HLE17 run on Mg2HgS2Te (Cmc21) finished: mean electron effective mass = 0.29 m_e
r2SCAN+D3(BJ) run on C7H6ClNO2 (P-1) finished: volume = 10.2 Å³/atom; vs measured: volume 10.99 Å³/atom (293 K, diffraction)
DFT-HSE06 run on Ir2Ga5 (C2/c) finished: volume = 16.2 Å³/atom
DFT-HSE06 run on ordered MgSe0.5Te0.5 (Pmc21), Pm order with 67% unlike pairs finished: density = 3.559 g/cm³, mean distance to the nearest neighbour = 2.633 Å
SCAN run on HfPd (Pmma) finished: volume = 17.6 Å³/atom
DFT-PBEsol run on TmZnAl (P63/mmc) finished: volume = 19.8 Å³/atom
PBEsol+SOC run on Sc5MnPd4 (P4/mmm), spins ferromagnetic finished: net magnetic moment = 0.09 μB/atom
DFT-HSE06 run on orthorhombic SrCuO2, -1.2% uniaxial strain along [001] finished: density of states within about 0.2 eV of the Fermi level = 0.107 states/eV per atom
DFT-PBEsol run on KAgMnCl6 (P312) finished: volume = 27.2 Å³/atom
DFT-HSE06 run on β-UCdO4, +1.6% uniaxial strain along [001] finished: calculated smallest direct gap = 3.886 eV
DFT-r2SCAN run on Rb2K2CdP2 (R-3m) finished: elastic constant C13 = 6.77 GPa, elastic constant C33 = 39.56 GPa, elastic constant C44 = 5.26 GPa, Poisson's ratio (Hill average) = 0.294, longitudinal speed of sound in a polycrystal = 3.190 km/s, transverse speed of sound in a polycrystal = 1.725 km/s
DFT-PBEsol run on Mn2CuAu3 (Cmmm), +1.2% shear strain between [001] and [100] finished: calculated band gap = 0.00 eV
DFT-HSE06 run on Hf4Pt4TlInSb2 (I-4) finished: calculated smallest direct gap = 1.179 eV, median energy of the optical transitions = 3.992 eV
rVV10 run on C8H4Cl2N2 (C2/c) finished: volume = 11.9 Å³/atom; vs measured: volume 12.25 Å³/atom (120 K, diffraction)
DFT-HSE06 run on Pb2SnS3 (Pmmn), +1% biaxial strain in the (001) plane finished: calculated band gap = 1.24 eV
MACE-MPA-0 (machine-learned potential) run on YSc4N5 (R-3m) finished: lowest optical phonon at the zone centre (negative if imaginary) = 112.8 cm⁻¹
r2SCAN+D3(BJ) run on C10H10Cl4N2Pt (C2/m), at 1.5 GPa finished: lattice constant a = 9.825 Å, lattice constant b = 11.50 Å, lattice constant c = 6.651 Å, density = 2.839 g/cm³, mean distance to the nearest neighbour = 1.321 Å, shortest distance from C to its first shell of neighbours = 1.077 Å; vs measured: C10H10Cl4N2Pt (C2/m): b = 11.695 Å (single crystal, 173 K, single-crystal X-ray diffraction, on the paper's own axes)
HSE06+D3 run on C4H12Ag2N4O8Pt (P21/c), at 2 GPa finished: volume = 9.6 Å³/atom; vs measured: C4H12Ag2N4O8Pt (P21/c) at ambient pressure: volume 10.39 Å³/atom (120 K, diffraction)
DFT-PBEsol run on PtPdGe2 (Pmn21), +1.5% biaxial strain in the (001) plane finished: volume = 16.2 Å³/atom
DFT-r2SCAN run on PtS2 (R-3m), at 6 GPa finished: calculated smallest direct gap = 1.219 eV
rev-vdW-DF2 run on Sn2Zr2Se7Te (Pm) finished: volume = 26.9 Å³/atom
DFT-r2SCAN run on BaPt2Si (P63/mmc) finished: formation energy = -0.87 eV/atom
DFT-r2SCAN run on Cu6SnO8 (Fm-3m), at 1.5 GPa finished: volume = 12.6 Å³/atom
PET-OMat-S (machine-learned potential) run on FeAlSi2 (Cmcm) finished: volume = 13.1 Å³/atom